With HSE06+D3(BJ), we obtain for ordered Rb0.5K0.5H(11-20) surface (R-3m) (8.3 Å slab) a calculated E_g^dir of 3.139 eV. With HSE06@PBE, we obtain for ordered In0.5Al0.5Sb(11-20) surface (R3m) (11.2 Å slab) a calculated E_g^dir of 1.281 eV. Calculations on a 2D sheet of BN (P-6m2) (4 monolayers) with revPBE yield a calculated E_g^dir of 4.486 eV. Experimentally, BN (hexagonal (layered), P63/mmc) has a smallest direct gap of 6.42 eV (film, 300 K, photocurrent excitation spectroscopy). Calculations on a 2D sheet of beta-InSe (P63/mmc) (2 monolayers) with HSEsol yield a calculated E_g^dir of 1.828 eV. Measurements on bulk InSe (P63/mmc) find a band gap of 1.28 eV.